Calculated properties

crystal & space group & system & theory & remark & result & measured \\
\hline
Li3Zr3Pd2PtGa3 & #44 & - & GGA-PBEsol & doubtful & reciprocal of the direction-averaged inverse hole effective mass 0.835 m₀ & - \\
Pb5CdSe6 & #12 & - & GGA-PBEsol & doubtful & CBM effective mass 0.17 m₀ & - \\
Y2Au2Sn & #71 & with the lattice vectors of Y2Pt2Sn & MACE-MPA-0 (machine-learned potential) & without LO-TO splitting & maximum zone-center phonon frequency (no LO-TO splitting) 188 1/cm & - \\
Ti6HfAl & P-6m2 & - & r2SCAN+SOC & - & electronic DOS in a window of about ±0.2 eV centered on the Fermi energy 0.816 states/eV per atom & - \\
HfZrSnS6 & Cm & -1% biaxial strain in the (001) plane & rVV10 & - & average volume per atom 23 Å³/atom & - \\
CdGa4Sb4Te & #160 & - & r2SCAN+D3(BJ)-ATM & - & average volume per atom 30 Å³/atom & - \\
In2GaP2Sb & I-4m2 & at 1 GPa & GGA-PBEsol & - & lowest zone-center optical phonon frequency (negative if imaginary) 36.75 1/cm; Tr(κ_L)/3 at 300 K 9.480 W/mK; κ_L (⊥ c, 300 K) 11.36 W/mK; mean phonon thermal conductivity κ_ph at 300 K, excluding phonon-isotope scattering 9.566 W/mK & - \\
Mo3WIr2Ni2 & #42 & - & MACE-MPA-0 (machine-learned potential) & - & bulk modulus K 283 GPa & - \\
Ag2SI4 & I4/m & - & optB88-vdW & - & reciprocal of the direction-averaged inverse hole effective mass 1.213 m₀; Hill shear modulus 7.87 GPa; E_VRH 20.39 GPa; c11 31.90 GPa; c12 6.47 GPa & - \\
MgZn3TeS2Se & #38 & - & GGA-PBEsol & - & E_f -0.7 eV atom⁻¹ & - \\
ScAgSe2 & #160 & +1.5% uniaxial deformation along [0001] & r²SCAN & without LO-TO splitting & maximum zone-center phonon frequency (no LO-TO splitting) 281 1/cm & - \\
NaScRuH6 & #216 & - & GGA-PBEsol & - & E_f -0.5 eV atom⁻¹ & - \\
CaSn2As & #123 & - & SOGGA & - & lowest zone-center optical phonon frequency (negative if imaginary) 57.21 1/cm & - \\
HfZr3Mo4N4 & #107 & - & MACE-MPA-0 (machine-learned potential) & - & average volume per atom 14 Å³/atom & - \\
PSeBr & #160 & - & r2SCAN+D3(BJ) & - & reciprocal of the direction-averaged inverse hole effective mass 0.558 m₀ & - \\
CuHg2GaSe4 & #82 & - & r²SCAN & - & ρ 6.955 g/cm3; mean nearest-neighbour (NN) spacing 2.478 angstrom; a-axis lattice constant 5.928 angstrom; c lattice constant 11.55 angstrom; mean bond length between the Ga site and its 4 nearest neighbours 2.434 angstrom & - \\
PdAl & #166 & - & vdW-DF2 & - & average volume per atom 15 Å³/atom & - \\
2H-SnS2 & P-3m1 & - & BEEF-vdW & without LO-TO splitting & maximum zone-center phonon frequency (no LO-TO splitting) 330 1/cm & highest zone-centre phonon = 339 cm⁻¹ (single crystal, room-temperature far-infrared reflectivity) \\
tetragonal scheelite BiVO4 & I41/a & - & MACE-MPA-0 (machine-learned potential) & - & average volume per atom 13 Å³/atom & BiVO4 (Pbcn): volume = 13.46 Å³/atom (diffraction) \\
Ca2Pd3Si & R-3m & - & GGA-PBEsol & - & electronic DOS in a window of about ±0.2 eV centered on the Fermi energy 0.341 states/eV per atom & - \\
AgPbBrCl2 & #6 & - & GGA-PBEsol & - & average volume per atom 32 Å³/atom & - \\
Th2P2Se & #164 & - & HSE & - & calculated electronic band gap 0.7 eV & - \\
Ni4AlGe3 & #229 & - & PBEsol+DMFT & - & maximum dynamically screened moment of a d shell in the paramagnetic state 0.029 μ_B; maximum equal-time d-shell moment 0.945 μ_B; quasiparticle mass enhancement 1.146 & - \\
K2InH5 & P4/mmm & - & GGA-PBEsol & without LO-TO splitting & maximum zone-center phonon frequency (no LO-TO splitting) 1420 1/cm & - \\
FeMn3Al2 & #123 & - & r2SCAN+rVV10 & - & average volume per atom 13 Å³/atom & - \\
Ca8Pd3Au & #89 & - & LDA & - & average volume per atom 25 Å³/atom & - \\
NaAg3ZrSe4 & #215 & (111) biaxial strain, ε = -1% & GGA-PBEsol & - & static dielectric constant ε_0 7 & - \\
TiTa2B4 & #71 & - & PET-OMAD-S (machine-learned potential) & without LO-TO splitting & maximum zone-center phonon frequency (no LO-TO splitting) 856 1/cm & - \\
LiHSe & #9 & +0.8% uniaxial deformation along [001] & r²SCAN & without LO-TO splitting & maximum zone-center phonon frequency (no LO-TO splitting) 2362 1/cm & - \\
Cs3Br2I & P-3m1 & - & GGA-PBEsol & - & Debye temperature from elastic constants 106.2 K & - \\
Cs2CoS2F & #164 & +2.25% uniaxial deformation along [0001] & LDA & - & average volume per atom 21 Å³/atom & - \\
CaCu2Sn2 & #12 & -0.5% uniaxial deformation along [001] & r²SCAN & - & longest Ca–neighbour distance in the first coordination sphere 3.831 angstrom; average strain perpendicular to the loading direction 0.171 % & - \\